Calculated properties

When the (100) surface of LaRu2GeN in Cmcm (5.9 Å film) is calculated with r²SCAN+SOC, the vacuum work function is 3.88 eV.
When a (100) film of ScAlGe (about 8 Å thick (on the ordered crystal's own axes), with Tl for the outermost Al) is calculated with HSE06, the computed bandgap energy is 0.00 eV.
When the point defect Al_Ni (site 1 of 6) in Fe1 Mn4 Ni15 in P4/mmm (6.67% Al doping) is calculated with PBEsol, the density of states N(E) averaged over approximately E_F ± 0.4 eV is 1.038 states/eV per atom, the near-E_F spin polarization is -2.68 %, the net μ_spin per cell is 22.32 Bohr magnetons and the maximum local spin moment is 3.195 Bohr magnetons.
When Ba2 O6 Sn1 Zr1 in Fm-3m is calculated with PBEsol0, the computed largest eigenvalue gap in the neighborhood of the Fermi level is 6.560 eV and the computed E_LUMO − E_HOMO is 6.560 eV. When BaZr0.5Sn0.5O3 (alloy, Pm-3m) is measured, the band gap is 4.2 eV (UV-vis diffuse reflectance at room temperature).
We ran PBEsol on the (100) Ga1 Ge1 Mn2 surface in I4mm (6.8 Å thick) (remark: doubtful) and found that its vacuum work function is 3.98 eV.
We ran r2SCAN on the point defect v_Te^{×} (site 2 of 3) in Al1 Ba2 Te4 in P21/m (periodic cell with 28 atoms) (remark: doubtful: the cells may differ in a second way, such as a distortion that only some of them made, so their differences needn't come from the stated change) and found that its density of states N(E) averaged over approximately E_F ± 0.4 eV is 0.026 states/eV per atom.
When the point defect Sn_Al (site 4 of 5) in Al5 Cu1 Ti1 in R3m (1 of 20 replaced) is calculated with r2SCAN, the unit-cell parameter a is 2.836 angstrom, the c is 47.66 angstrom, the mean distance between the dopant and its 12 nearest neighbours is 2.899 angstrom and the ΔV_atom/V_atom is 2.408 %.
We ran HSE06 on K2 Nb1 O6 Ru1 in Fm-3m and found that its density of states N(E) averaged over approximately E_F ± 0.4 eV is 0.443 states/eV per atom.